{"formula": "titanium dioxide", "sg": "Pnma", "case": "(0 0 1) surface plane, 9.0 Å film", "xc": "TPSS", "ionization energy [eV]": 6.60, "measured": "TiO2 (P42/mnm): ionisation energy 7.36 eV (single crystal, (001) face, photoelectron spectroscopy)"}
{"formula": "zinc telluride", "case": "(1 1 0) surface plane, 17.2 Å film", "xc": "r2SCAN", "ionization energy [eV]": 5.36, "measured": "ionisation energy 5.75 eV ((110) face)"}
{"formula": "Mo3Se2S4", "case": "neutral point defect Vac_Se in a sheet, 36-atom cell", "xc": "vdW-DF2", "ionization energy [eV]": 5.74}
{"formula": "Ga3Sb2P", "sg": "Imm2", "case": "(010) surface, 6.2 Å film", "xc": "PBE", "ionization energy [eV]": 4.71}
{"formula": "GeSi5", "sg": "P3m1", "case": "(11-20) surface plane, 3.9 Å film, hydrogen-capped", "xc": "PBE", "ionization energy [eV]": 5.10}
{"formula": "Al2PAs", "sg": "R3m", "case": "(11-20) surface plane, 4.0 Å film", "xc": "PBE+D3", "ionization energy [eV]": 5.67}
{"formula": "alpha-cristobalite SiO2", "sg": "P41212", "case": "(001) surface, 5.3 Å film", "xc": "WC", "ionization energy [eV]": 7.77, "measured": "SiO2 (amorphous): ionisation energy 9.4 eV"}
{"formula": "GeSiO4", "sg": "Pmn21", "case": "(100) surface, 4.2 Å film", "xc": "PBE+D3(BJ)", "ionization energy [eV]": 7.28}
{"formula": "Sn2Pt2S7Se", "sg": "Cm", "case": "ultrathin sheet, 2 layers", "xc": "PBE+D3(BJ)", "remark": "doubtful", "ionization energy [eV]": 6.15}
{"formula": "Bi6Se2STe6", "case": "ultrathin sheet", "xc": "HSE06@PBE", "ionization energy [eV]": 5.71}
{"formula": "thorium oxysulfide", "sg": "P4/nmm", "case": "(1 0 0) surface plane, 5.9 Å film", "xc": "TPSS", "ionization energy [eV]": 5.31}
{"formula": "CdO", "case": "(110) film, about 14 Å thick", "xc": "PBE+D2", "ionization energy [eV]": 5.65}